Computed values

PBEsol gives Co2FeCu7 (space group Pm) a mean density of states in a window of roughly ±0.4 eV centred on EF of 0.632 states/eV per atom, a spin polarization near the Fermi level of -43.63 %, a highest phonon frequency at q = 0 for the cell used in the calculation of 292.2 cm⁻¹, a highest spin moment of any atom of 2.491 Bohr magnetons and an energy of mixing ΔE_mix (reference states: CoCu4 and CoFe4, both in space group R-3m) of 11.6 meV/atom.
LDA gives Ge5Sn3 (space group P-4m2) a mean density of states in a window of roughly ±0.2 eV centred on EF of 0.133 states/eV per atom.
PET-MAD-S 1.6 (machine-learned potential) predicts that Ti2CN (space group Pnnm) has a mean atomic volume of 9.9 Å3/atom.
HSE06 predicts that MoAu2Cu (space group P4/mmm) has an E_form of 0.16 eV per atom.
r2SCAN predicts that Cs3NaSe (space group Pm-3m) has a computed lowest direct bandgap of 0.765 eV.
MS2 gives CdAlSbSe (space group R3m) (-2% biaxial strain in the (0001) plane) a computed lowest direct bandgap of 0.887 eV.
rigid-ion Morse (force field) gives LiScSn2O6 (space group R3) (uniaxial strain ε = +2.4% along [0001]) a mean atomic volume of 11.7 Å3/atom.
LDA predicts that rock-salt NaCl (space group Fm-3m) has a mean atomic volume of 20.5 Å3/atom. As measured, NaCl (Fm-3m) has a volume of 22.42 Å³/atom (295 K, diffraction).
PBEsol gives Mg2PtO4 (space group Pbam) a static k value of 11.3.
r2SCAN predicts that ZrSSe (space group P2_1/m) (under biaxial strain of +0.75% in the (100) plane) has a computed E_gap of 1.01 eV. In the lab, ZrSSe (P-3m1) shows a band gap of 1.46 eV (single crystal, n-type, approximate).
PBEsol gives NaYSSe (space group R3m) a ΘD (elastic) of 312.4 K.
r2SCAN gives NaIn3P2Te2 (space group P-4m2) (under biaxial strain of -1% in the (001) plane) a strain energy Es of 1.233 meV/atom and an average of the two in-plane principal stresses (tension taken as positive) of -0.639 GPa.